Calculated properties

| Formula | Space group | System | measured | Method | Remark | Result |
|---|---|---|---|---|---|---|
| HfZrTa2Se8 | Cm | Br substituting for Se (site 6 of 8), 1 in 16 | - | r2SCAN+rVV10 | - | lattice parameter a 25.72 Å; cell length b 3.625 Å; unit-cell parameter c 6.308 Å; ⟨dNN⟩ (dopant site, 3-fold coordination) 2.791 Å; atomic volume change ΔΩ/Ω0 1.290 % |
| VPt14Zn | P4/mmm | - | - | r2SCAN meta-GGA | - | lattice parameter a 5.522 Å; unit-cell parameter c 7.860 Å |
| NbMo₂ReS₈ | Pmm2 | - | - | r2SCAN+D3(BJ) | - | lattice parameter a 3.233 Å; cell length b 11.96 Å; unit-cell parameter c 5.558 Å |
| Ca₂RhIr₃Sn₄ | C222 | Pb_Sn center (site 2 of 3), substituted fraction x = 1/12 | - | r2SCAN meta-GGA | - | lattice parameter a 6.282 Å; cell length b 6.293 Å; unit-cell parameter c 10.92 Å; ⟨dNN⟩ (dopant site, 4-fold coordination) 2.719 Å; atomic volume change ΔΩ/Ω0 0.665 % |
| Ir29PtAl6 | Cmmm | - | - | r2SCAN meta-GGA | - | lattice parameter a 11.53 Å; cell length b 11.61 Å; unit-cell parameter c 7.615 Å |
| CoCuAl₄ | P3m1 | - | - | r2SCAN meta-GGA | - | lattice parameter a 2.758 Å; unit-cell parameter c 12.55 Å |
| BaSe₃ | Pc | - | - | DFT (PBEsol) | - | lattice parameter a 5.173 Å; cell length b 7.771 Å; unit-cell parameter c 7.937 Å |
| 3R-AgAlO₂ | - | Y_Ag center, substituted fraction x = 1/7 | - | r2SCAN meta-GGA | - | lattice parameter a 2.892 Å; unit-cell parameter c 18.80 Å; ⟨dNN⟩ (dopant site, 2-fold coordination) 2.170 Å; atomic volume change ΔΩ/Ω0 3.139 % |
| ScInW₂O₈ | P3̄m1 | Mo_W center, Mo doping level: 8.33% | - | HSE06 hybrid DFT | - | lattice parameter a 5.841 Å; unit-cell parameter c 7.568 Å; ⟨dNN⟩ (dopant site, 4-fold coordination) 1.754 Å; atomic volume change ΔΩ/Ω0 -0.107 % |
| K2Li2SSe | P4mm | As substituting for S, 1 in 4 | - | HSE06 hybrid DFT | - | lattice parameter a 4.467 Å; unit-cell parameter c 7.107 Å; ⟨dNN⟩ (dopant site, 4-fold coordination) 2.690 Å; atomic volume change ΔΩ/Ω0 2.880 % |
| TiCr₂ | Fd3̄m | Hf_Ti center, substituted fraction x = 1/8 | - | r2SCAN meta-GGA | - | lattice parameter a 6.854 Å; ⟨dNN⟩ (dopant site, 16-fold coordination) 2.893 Å; atomic volume change ΔΩ/Ω0 1.351 % |
| GaAl₆N₇ | Imm2 | Si_Al center (site 3 of 3), Si doping level: 8.33% | - | r2SCAN meta-GGA | - | lattice parameter a 3.093 Å; cell length b 21.65 Å; unit-cell parameter c 4.373 Å; ⟨dNN⟩ (dopant site, 4-fold coordination) 1.779 Å; atomic volume change ΔΩ/Ω0 -0.879 % |
| Au₄Ag₄GaSn | C2 | - | - | DFT (PBEsol) | doubtful: the k-mesh, or the interpolation on it, may be too coarse | lattice parameter a 9.946 Å; unit-cell parameter c 7.331 Å; β angle of the conventional unit cell 112.0 ° |
| NaBeSb | P63/mmc | - | a = 4.144, c = 9.32 Å (single crystal, powder and single-crystal diffraction) | r2SCAN meta-GGA | - | lattice parameter a 4.160 Å; unit-cell parameter c 9.269 Å |
| ε-InSe | - | Re_In center (site 1 of 2), Re doping level: 6.25% | - | r2SCAN+D3(BJ) | - | lattice parameter a 4.010 Å; unit-cell parameter c 16.76 Å; ⟨dNN⟩ (dopant site, 4-fold coordination) 2.459 Å; atomic volume change ΔΩ/Ω0 -1.323 % |
| vysotskite (PdS) | P4₂/m | In_Pd center (site 2 of 3), substituted fraction x = 1/16 | - | r2SCAN meta-GGA | - | lattice parameter a 6.557 Å; unit-cell parameter c 6.614 Å; ⟨dNN⟩ (dopant site, 4-fold coordination) 2.581 Å; atomic volume change ΔΩ/Ω0 2.251 % |